DFT results

| crystal | space group | case | functional | computed band gap [eV] | experimental value |
|---|---|---|---|---|---|
| rutile GeO2 | P42/mnm | (101) surface, 7.3 Å film | HSE06@PBE | 3.8 | bulk GeO2 (rutile, P42/mnm): band gap = 4.68 eV |
| tetragonal Ca4SiGe(101) | P4/mmm, No. 123 | 16.4 Å thick film | PBEsol | 0.6 | - |
| LiSi2N3 | Cmc21 | - | HSE06@PBE | 6.5 | band gap = 6.4 eV (powder) |
| SnSiO4 | I41/amd | (110) surface, 4.6 Å film | PBE | 1.8 | - |
| hexagonal MoVN2(10-10) | P63/mmc, No. 194 | 9.7 Å thick film | PBE | 0.0 | - |
| CsCl-type CsBr | Pm-3m | - | r2SCAN | 5.0 | band gap = 7.3 eV |
| orthorhombic ZnCaF4(010) | Cmmm, No. 65 | 10.6 Å thick film | PBE0@PBE | 7.6 | - |
| trigonal Zn2CaAs2 | P-3m1, No. 164 | - | HSE06@PBE | 1.1 | - |